Computed values

DFT-PBE predicts that W2MoO9 [Cmmm] (at 7.5 GPa) has an average volume per atom of 15 Å^3/atom.
PBE+D3(BJ) gives Sn3CdO4 [P4mm] an average volume per atom of 17 Å^3/atom.
PBE+D3(BJ) gives ordered W₀.₅Mo₀.₅SSe [P6̄m2, #187] (biaxial ε_∥ = +0.5%, (0001) plane) a softest optical mode frequency at q = 0 (negative if unstable) of 29.47 cm^-1.
DFT-PBEsol predicts that Ge₂N₄Si [I4̄2d, #122] (-1.5% biaxial (001) strain at constant perpendicular cell length) has a calculated electronic band gap of 2.9 eV.
DFT-r2SCAN predicts that ordered Zr₀.₂₅Hf₀.₇₅Si₂ [Amm2, #38] has a ΔE_f of -0.6 eV per atom.
DFT-PBEsol predicts that LiBiPb2O6 [R3] (-1.5% biaxial strain in the (0001) plane) has a hole eff. mass (directional harmonic avg.) of 1.994 m_0, an E(ε) − E(0) of 3.740 meV/atom and a mean in-plane stress σ_∥ (positive = tensile) of -2.603 GPa.
PBE+D3(BJ) predicts that Bi₃SbTe₆ [R3m, #160] (biaxial ε_∥ = +2%, (0001) plane) has a lattice parameter a of 4.446 Å, a lattice constant c of 59.00 Å, a density of 7.470 g/cm^3, a mean NN distance of 3.102 Å, a min. Te–1NN distance of 3.038 Å and a longest Te–neighbour distance in the first coordination sphere of 3.256 Å.
DFT (LDA) predicts that Si5C4Sn [R3m] (at 3 GPa) has a calculated electronic band gap of 0.0 eV.
DFT-r2SCAN predicts that a sheet of AsNbSe4 has an average in-plane Young's modulus of the sheet of 45.37 N/m.
PBE+U gives Ca2MnB2O6 [P21/c] a lattice parameter a of 5.865 Å, a b of 8.497 Å, a lattice constant c of 6.087 Å and an interaxial angle β in the conventional cell of 117.9 °.
DFT-r2SCAN gives Co₂Fe [I4/mmm, #139] a magnetic moment of 2.1 Bohr magnetons per atom.
DFT-PBE predicts that zinc-blende cadmium monosulfide has a density of 4.588 g/cm^3, a mean NN distance of 2.570 Å, a lattice parameter a of 5.936 Å and a min. NN distance for Cd of 2.570 Å. Measurements on it find a density of 4.82 g/cm³ (cubic) and a = 5.832 Å (X-ray diffraction).
AM05 gives Nb₃Si₂W [C2, #5] an average volume per atom of 16 Å^3/atom.
SCAN gives Heusler AlRu₂Ta [Fm3̄m, #225] an average volume per atom of 14 Å^3/atom.
GFN1-xTB (tight binding) predicts that ordered GaP₀.₅As₀.₅ [P3m1, #156] (P3m1 ordered phase, 33% dissimilar pairs) has an average volume per atom of 23 Å^3/atom.
DFT-PBEsol predicts that ZnTe [P63mc] (+1% uniaxial strain along [0001]) has a lattice parameter a of 4.266 Å, a lattice constant c of 14.16 Å, a density of 5.746 g/cm^3, a mean NN distance of 2.623 Å, a min. Zn–1NN distance of 2.623 Å and a longest Zn–neighbour distance in the first coordination sphere of 2.641 Å. Experimentally, unstrained ZnTe (zincblende, F-43m) has a density of 5.64 g/cm³.